According to revTPSS, BiPS4 [Ibca] has a lattice constant a of 11.090 Å, a lattice constant b of 10.752 Å and a lattice constant c of 19.493 Å. In the lab, it shows a = 10.601, b = 11.112, c = 19.661 Å (diffraction, on the paper's own axes).
According to OFR2, rhombohedral TiF3 [R-3c] has a lattice constant a of 5.186 Å and a lattice constant c of 13.824 Å. Experimentally, it has a = 5.434, c = 13.642 Å (diffraction).
According to revPBE, CaP2Zn2 [P-3m1, #164] has a lattice constant a of 4.075 Å and a lattice constant c of 6.904 Å. In experiments on CaP2Zn2 (P-3m1), a = 4.038, c = 6.836 Å (trigonal P-3m1 Zintl phase, powder X-ray diffraction refinement).
At the r2SCAN meta-GGA level, ClI [P2_1/c, #14] shows a lattice constant a of 12.532 Å, a lattice constant b of 4.433 Å, a lattice constant c of 11.811 Å and a cell angle β of 114.57 degrees.
According to HSE06 hybrid DFT, I2O6Pd [Pbca, #61] has a lattice constant a of 6.231 Å, a lattice constant b of 6.407 Å and a lattice constant c of 14.753 Å. As measured, it has a = 5.839, b = 6.037, c = 15.071 Å (293 K, diffraction, on the paper's own axes).
According to BEEF-vdW, rock salt PbSe has a lattice constant a of 6.279 Å. When PbSe (Fm-3m) is measured, a = 6.127 Å (NaCl type, 300 K).
According to B3LYP, AgGdGe [P-62m, #189] has a lattice constant a of 7.339 Å and a lattice constant c of 4.293 Å. As measured, AgGdGe (P-62m) has a = 7.154, c = 4.237 Å (single crystal, single-crystal X-ray diffraction).
According to RPBE, CaH2O2 [P-3m1, #164] has a lattice constant a of 3.691 Å and a lattice constant c of 5.676 Å. As measured, it has a = 3.59, c = 4.92 Å (CdI2 type).
According to PBE0, kesterite-type Cu2GeSe4Zn has a lattice constant a of 5.639 Å and a lattice constant c of 11.112 Å. Measurements on it find a = 5.603, c = 11.045 Å (kesterite).
According to PBE+D3, half-Heusler CoSbTi [F-43m, #216] has a lattice constant a of 5.820 Å. Experiment gives it a = 5.872 Å (MgAgAs type (half-Heusler)).
According to AM05, C40 NbSi2 [P6_222, #180] has a lattice constant a of 4.755 Å and a lattice constant c of 6.567 Å. As measured, NbSi2 (P6222) has a = 4.79, c = 6.58 Å (C40).
At the OFR2 level, zinc blende CdSe shows a lattice constant a of 6.081 Å. In the lab, CdSe (F-43m) shows a = 6.05 Å (sphalerite, 298 K).